DFT results

At the r2SCAN level, Hf₃Si₅Ge (C2) shows a bulk modulus of 141 GPa.
In the lab, C10H6N4O4 (Fmmm) shows a volume of 9.86 Å³/atom (293 K, diffraction). According to HSE06+D3(BJ), C10H6N4O4 (Fmmm) has a volume of 9.7 Å³/atom.
At the r²SCAN+rVV10 level, YSc₂InN (P4/mmm) (ε_biax = +1.5% in the (100) plane) shows a theoretical band gap of 0.00 eV.
According to PBEsol+DMFT, Tl₂VI₅Br (I4mm) (at the lattice parameters of Cs₂VI₅Br) has a largest lasting moment of a d shell in the paramagnet of 1.257 μB, a largest instantaneous moment of a d shell of 1.879 μB and a mass enhancement of the quasiparticles of 3.091.